DFT results

1. IrO4Ta (I41md, no. 109): DFT (r2SCAN) bulk modulus 265 GPa
2. B6Er2Ni3 (Cmmm, no. 65): DFT (r2SCAN) bulk modulus 202 GPa
3. LiGaSe2 (I-42d): DFT (r2SCAN) bulk modulus 40 GPa
4. PtTeY4 (Pnma, no. 62): DFT (r2SCAN) bulk modulus 63 GPa
5. Y4PtAl (F-43m): DFT (r2SCAN) bulk modulus 67 GPa
6. Os2Si2Y (I4/mmm, no. 139): DFT (r2SCAN) bulk modulus 176 GPa
7. Fe2Ga3Mn (P4/mmm, no. 123): DFT (r2SCAN) bulk modulus 124 GPa
8. S3Sb2 (P21/c, no. 14): r2SCAN+rVV10 bulk modulus 20 GPa [experiment: S3Sb2 (Pnma): bulk modulus 27.2 GPa (300 K, synchrotron powder XRD)]
9. Ag2CaS2 (P-3m1, no. 164): r2SCAN+rVV10 bulk modulus 70 GPa
10. Ba3O9Y4 (R3, no. 146): DFT (r2SCAN) bulk modulus 112 GPa
11. orthorhombic Sr2Ge (Pnma): DFT (r2SCAN) bulk modulus 30 GPa
12. As2NiSr (Cmcm, no. 63): r2SCAN+rVV10 bulk modulus 82 GPa
13. NNb (Fm-3m, no. 225): DFT (r2SCAN) bulk modulus 326 GPa [experiment: bulk modulus 319 GPa (on a polycrystal)]
14. V5Cr (Cmmm): DFT (r2SCAN) bulk modulus 157 GPa
15. Cu4P2Y (R-3m, no. 166): DFT (r2SCAN) bulk modulus 125 GPa
16. Na4ZnTeO6 (C2): DFT (r2SCAN) bulk modulus 89 GPa
17. MgTe8Zn7 (F-43m, no. 216): r2SCAN+rVV10 bulk modulus 50 GPa
18. GaPPd5 (P4/mmm, no. 123): DFT (PBEsol) bulk modulus 194 GPa
19. sulvanite-type Cu3TaSe4 (P-43m): r2SCAN+rVV10 bulk modulus 41 GPa
20. Br2O5Sb4 (P21/c, no. 14): r2SCAN+rVV10 bulk modulus 37 GPa
21. GeIn2Te (I-42d, no. 122): DFT (PBEsol) bulk modulus 42 GPa
22. NiTiF6 (R-3): r2SCAN+U bulk modulus 23 GPa
23. O4PbSi (I-4, no. 82): DFT (r2SCAN) bulk modulus 20 GPa
24. Br5CuRb2 (P4/mmm, no. 123): r2SCAN+rVV10 bulk modulus 17 GPa
25. PdS3Si (C2/m, no. 12): DFT (r2SCAN) bulk modulus 16 GPa
26. HfRuGe (P-62m): DFT (r2SCAN) bulk modulus 203 GPa
27. AuRbSe (Cmcm, no. 63): r2SCAN+rVV10 bulk modulus 19 GPa
28. NiO6Pr2Ti (P21/c, no. 14): r2SCAN+U bulk modulus 173 GPa
29. HgMg3Te4 (P-43m, no. 215): DFT (r2SCAN) bulk modulus 38 GPa
30. Cu2MgSe4Sn (I-4, no. 82): DFT (r2SCAN) bulk modulus 59 GPa
31. Al2Cu3Sc (P-3m1, no. 164): DFT (r2SCAN) bulk modulus 110 GPa
32. O6Se2Ti (P21/c, no. 14): DFT (r2SCAN) bulk modulus 28 GPa